First-principles data

crystal	symmetry	case	method	result	experimental value
Ca2PI	R-3m	under biaxial strain of -2.4% in the (11-20) plane	GGA-PBEsol	lattice constant a 4.187 Å; lattice constant c 21.46 Å; density 3.573 g/cm³; mean distance to the nearest neighbour 2.892 Å; shortest distance from Ca to its first shell of neighbours 2.778 Å; longest distance from Ca to its first shell of neighbours 2.821 Å	unstrained Ca2PI (R-3m): a = 4.31, c = 22.19 Å (diffraction)
GaAl2P2Sb	P3m1	+2% uniaxial deformation along [0001]	PET-OMat-S (machine-learned potential)	volume 23.8 Å³ per atom	-